Simulation summary

Task: estimate the PBEsol+DMFT result for Cr1 Fe1 Pt6 (space group Pmma) (2 + 2 superlattice).
Answer: largest lasting moment of a d shell in the paramagnet 3.457 μB and largest instantaneous moment of a d shell 3.717 μB

Q: What does MACE-MPA-0 (machine-learned potential) give for Ge1 Si1 Ti2 (space group P21/c) (2 + 2 superlattice)?
A: The shear modulus (Hill average) is 75.92 GPa, the Young's modulus (Hill average) is 193.9 GPa, the Poisson's ratio (Hill average) is 0.277, the longitudinal speed of sound in a polycrystal is 6.813 km/s, the transverse speed of sound in a polycrystal is 3.783 km/s and the elastic Debye temperature is 504.5 K.

Q: What does HSE06 hybrid DFT give for B1 Cr2 (space group I4/mcm)?
A: The volume is 9.1 Å³/atom.
Measurements on B1 Cr2 (I4/mcm) find a volume of 9.67 Å³/atom (diffraction).

Task: estimate the r2SCAN meta-GGA result for Ca1 Si4 U1 (space group Pmma) (2 + 2 superlattice) (remark: not the ground state; doubtful: it relaxed to a cell whose proportions differ from the given one's by over 8%).
Answer: density of states within about 0.4 eV of the Fermi level 0.634 states/eV per atom, spin polarisation near the Fermi level 27.35 % and largest spin moment on one atom 2.331 μB

Task: estimate the HSE12s result for a nanosheet of Mn2 S1 Se2 (two layers, turned 180°, Se over Se).
Answer: net moment 1.60 μB/atom

Q: What does r²SCAN0 give for Hf1 S2 Se6 Ti1 Zr2 (space group Pm) (1 + 1 superlattice)?
A: The reflectance at 589 nm is 31.71 %, the refractive index at 589 nm is 3.575, the extinction coefficient at 589 nm is 0.092, the refractive index at 193 nm is 2.630 and the extinction coefficient at 193 nm is 1.796.

Task: estimate the r2SCAN meta-GGA result for Hf2 Rh3 Ru1 Zr2 (space group Amm2) (1 + 1 superlattice).
Answer: energy of formation -0.87 eV/atom

Task: estimate the r2SCAN meta-GGA result for Ag1 Au8 Cu1 In2 (space group Pmmm) (1 + 1 superlattice).
Answer: mean distance from Cu to its 10 nearest neighbours 2.847 Å